Computed values

* VSn$_{2}$S$_{6}$ (space group P-3m1, no. 164), P = 3 GPa: LDA average DOS within approximately ±0.2 eV of the Fermi level 0.304 states/eV per atom, spin polarisation near the Fermi level 75.17 %, maximum local spin moment 1.072 μ_B
* FeB$_{4}$ (space group Pnnm, no. 58), (100)-plane biaxial strain: -0.8%: PET-MAD-S 1.6 (machine-learned potential) volume per atom 7 Å³ per atom; vs measured: unstrained FeB4 (Pnnm): volume 7.28 Å³/atom (diffraction)
* TiSiGeNbO8 (space group I-4m2): r2SCAN mass density 4.801 g cm⁻³, nearest-neighbor distance averaged over all atoms 1.745 Å, length of lattice vector a 6.526 Å, cell length c 6.001 Å, mean Ti-site bond distance (CN = 8) 2.158 Å
* PbGe$_{5}$C$_{2}$ (space group P3m1, no. 156): GFN1-xTB (tight binding) volume per atom 19 Å³ per atom
* SnGe (space group Fmmm, no. 69): PBEsol calculated E$_{g}$ 0.0 eV
* K$_{4}$PbCSe (space group R3m, no. 160): PET-OMat-S+D3(BJ) (machine-learned potential) volume per atom 37 Å³ per atom
* TaReS$_{2}$Se$_{2}$ (space group P-6m2, no. 187): PBE+D3(BJ) average DOS within approximately ±0.2 eV of the Fermi level 0.738 states/eV per atom
* L12 Pt$_{3}$Fe: PET-OMat-S (machine-learned potential) (remark: not the ground state) Voigt–Reuss–Hill shear modulus 80.54 GPa, E$_{Hill}$ 213.6 GPa, elastic modulus C$_{11}$ 275.8 GPa, elastic modulus C$_{12}$ 169.1 GPa, elastic modulus C$_{44}$ 106.1 GPa, Poisson's ratio (Hill) 0.326
* CsPbSnBr5 (space group Fmmm): HSE06@PBE calculated E$_{g}$ 3.4 eV
* SiCO4 (space group Cmmm): LDA lowest zone-center optical phonon frequency (negative if imaginary) -633.0 cm^-1, average high-frequency dielectric constant 4.998, mean long-wavelength refractive index 2.236
* Y2Co3Si5 (space group C2/c): PBE length of lattice vector a 10.76 Å, unit-cell parameter b 11.41 Å, cell length c 5.505 Å, ∠(a, c) of the conventional cell 118.7 °
* YGa$_{2}$Al$_{3}$N$_{6}$ (space group Cm, no. 8): HSE06@PBE calculated minimum direct band gap 3.576 eV
* Ba$_{2}$TiSnO$_{6}$ (space group Pmm2, no. 25), (100)-plane biaxial strain: +2.4%: HSE03 calculated E$_{g}$ 2.5 eV
* WMoO$_{6}$, free-standing 2D crystal, biaxial strain ε$_{∥}$ = +3%: HSE06@PBE calculated minimum direct band gap 4.552 eV
* NaAlTe2 (space group I4/mcm): PET-OMat-S+D3(BJ) (machine-learned potential) volume per atom 27 Å³ per atom
* CaPbTi2O6 (space group Pmm2): PBEsol volume per atom 13 Å³ per atom
* Ni2PCl (space group P-4m2), +1% biaxial strain in the (001) plane: WC lowest zone-center optical phonon frequency (negative if imaginary) 101.7 cm^-1
* ZrCo$_{3}$B$_{2}$ (space group P6/mmm, no. 191): PBEsol average DOS within approximately ±0.2 eV of the Fermi level 0.517 states/eV per atom
* B2 TiCu (space group Pm-3m, no. 221), P4/mmm starting geometry: r2SCAN calculated E$_{g}$ 0.0 eV
* 3R-CuInO$_{2}$, (0001)-plane biaxial strain: +1.5%: r2SCAN (remark: without LO-TO splitting) ω$_{max}$(Γ) 666 cm^-1; vs measured: unstrained CuInO2 (3-layer polytype, R-3m): highest zone-centre phonon 678 cm⁻¹ (powder, Raman)
* BiI$_{3}$ (space group P-3, no. 147), (0001)-plane biaxial strain: +3.6%: LDA calculated E$_{g}$ 2.1 eV; vs measured: unstrained BiI3 (R-3): band gap 1.67 eV
* Mg$_{2}$SnTe$_{3}$ (space group Immm, no. 71): PBEsol (remark: without LO-TO splitting) ω$_{max}$(Γ) 205 cm^-1
* GaAlAsSb (space group P3m1, no. 156), (0001)-plane biaxial strain: -2%: rev-vdW-DF2 m$_{h}$* (harmonic average over directions) 0.157 mₑ
* gray Se: PBE+D3(BJ) (remark: doubtful: it relaxed to a cell whose proportions differ from the given one's by over 8%) electron effective mass m* 0.10 mₑ